Calculated properties

MACE-MPA-0 (machine-learned potential) predicts that Ru3TiO8 [C2/m] has an incompressibility of 215 GPa.

PET-OMat-S (machine-learned potential) gives Sn2Ni3Au2 [C2/m] (remark: without LO-TO splitting) a maximum zone-center phonon frequency (no LO-TO splitting) of 227 cm⁻¹.

HSE06@PBE gives Mg4SeTe3 [P3m1] (+0.5% biaxial strain in the (0001) plane) a computed minimum direct band gap of 2.711 eV.

MACE-MPA-0 (machine-learned potential) gives InSc4Y3N8 [Pm] (remark: without LO-TO splitting) a maximum zone-center phonon frequency (no LO-TO splitting) of 613 cm⁻¹.

Tersoff (force field) gives ordered Si0.5Ge0.5 [R3m] a lowest zone-center optical phonon frequency (negative if imaginary) of 170.5 cm⁻¹.

PET-OMAD-S+D3(BJ) (machine-learned potential) predicts that antifluorite lithium sulphide has a shear modulus (VRH average) of 36.66 GPa, an E_Hill of 86.38 GPa, a C11 of 90.60 GPa, a C12 of 21.75 GPa, a C44 of 38.24 GPa and a Poisson's ratio from the Hill-averaged bulk and shear moduli of 0.178.

PET-OMat-S (machine-learned potential) gives SnAuInLi [F-43m] a cell volume per atom of 21 Å3/atom.

GGA-PBE gives CuRbTe [P4/nmm] a cell volume per atom of 30 Å3/atom.

GGA-PBE predicts that SnGeO4 [Cmmm] (+1.6% uniaxial strain along [100]) has a computed band-gap energy of 0.5 eV.

In the lab, SrSnO3 (Pnma) at ambient pressure shows a volume of 13.07 Å³/atom (diffraction). MACE-MPA-0 (machine-learned potential) predicts that SrSnO3 [Cmcm] (at 7.5 GPa) has a cell volume per atom of 13 Å3/atom.

MACE-MPA-0 (machine-learned potential) gives SiZrCrN3 [P3m1] a ΔH_f of -0.7 eV atom⁻¹.

PET-OMat-S (machine-learned potential) predicts that CoAgCaAs2 [I-4m2] (-1.5% (110) biaxial strain) (remark: not the ground state) has a cell volume per atom of 19 Å3/atom.

LAK predicts that Ta2C3 [Pnma] (remark: doubtful: it includes the strain energy of another functional's geometry) has a ΔH_f of -0.2 eV atom⁻¹.

r²SCAN+D3(BJ)-ATM predicts that ReMoS3Se [P3m1] (remark: doubtful: it includes the strain energy of another functional's geometry) has a ΔH_f of -0.7 eV atom⁻¹.

r²SCAN+SOC predicts that AgLi2HF2 [P-3m1] ((0001) in-plane biaxial strain of -2.25%, no out-of-plane cell relaxation) (remark: doubtful: the gap is so narrow that the bands may be crossed or inverted) has a computed band-gap energy of 0.1 eV.

PBE+D3(BJ) gives AlGa2InO6 [R3] (-2.25% uniaxial deformation along [1-100], cell otherwise fixed) (remark: doubtful) a hole effective mass (harmonic mean over directions) of 1.419 m0.

PBE+D3 gives SnZnCSe [I212121] (+1.5% strain applied along the [010] axis) a cell volume per atom of 20 Å3/atom.

PET-OMAD-S (machine-learned potential) gives ordered Ge0.5Si0.5C [R3m] (-0.5% (11-20) biaxial strain) a cell volume per atom of 11 Å3/atom.

LDA predicts that AlGaBAs3 [P3m1] ((0001) in-plane biaxial strain of +1.6%, no out-of-plane cell relaxation) has an elastic strain energy of 5.963 meV/atom and a mean in-plane normal stress in the tension-positive convention of 3.022 GPa.

PBE+U gives Cs3Cd2CoF9 [Amm2] a ΔH_f of -2.7 eV atom⁻¹.

MACE-MPA-0 (machine-learned potential) predicts that GaScO3 [P63/mmc] (-2% strain applied along the [0001] axis) has an elastic strain energy of 2.326 meV/atom and a uniaxial stress (tension positive) of -3.263 GPa.

vdW-DF-cx gives Ni3Pt3GeSi5 [Pm] a computed band-gap energy of 0.0 eV.

PET-OMat-S (machine-learned potential) gives Ga3PAsSb [P3m1] a lowest zone-center optical phonon frequency (negative if imaginary) of 48.06 cm⁻¹.

MACE-MPA-0 (machine-learned potential) predicts that MnCdSeTe [I-4m2] (remark: not the ground state) has an incompressibility of 39 GPa.

When Fe0.5Ni0.5 (alloy, Fm-3m) is measured, the saturation moment per atom is 1.69 μB (experimental value quoted from Swartzendruber et al.). AM05 predicts that NiFe [Pm-3m] has a magnetization M of 1.7 μB/atom.

GGA-PBEsol gives α-molybdenum digermanide a distance from molybdenum to the furthest atom in its first coordination sphere of 2.862 Å.

GGA-PBE gives AlNb2C MAX phase [P63/mmc] (-1% (11-20) biaxial strain) a cell volume per atom of 14 Å3/atom.

GGA-PBEsol predicts that GeSi4C5 [I-4] (-1% uniaxial strain along [110]) has a cell length c of 4.422 Å, a calculated density of 3.827 g cm⁻³, a mean NN distance of 1.892 Å, a distance from carbon to the closest atom in its first coordination shell of 1.881 Å, a distance from carbon to the furthest atom in its first coordination sphere of 1.977 Å and an average strain perpendicular to the loading direction of 0.213 %.

Measurements on Lu2O3 (Ia-3) find a band gap of 5.5 eV. PBE0@PBE predicts that lutetium(III) oxide (Lu2O3) [R-3] has a computed minimum direct band gap of 6.601 eV.

optB88-vdW predicts that In2Sc2YN5 [Imm2] ((001) in-plane biaxial strain of +2%, no out-of-plane cell relaxation) (remark: doubtful) has an electron band mass of 0.29 m0.

PBE+D3(BJ) predicts that InGaSSe [P-6m2] (+2% biaxial strain in the (0001) plane) has an out-of-plane strain ε_⊥ for the (0001) orientation of -1.337 %.

r²SCAN predicts that SrAl2SnO6 [I-42m] (at 6 GPa) has an electron band mass of 0.39 m0.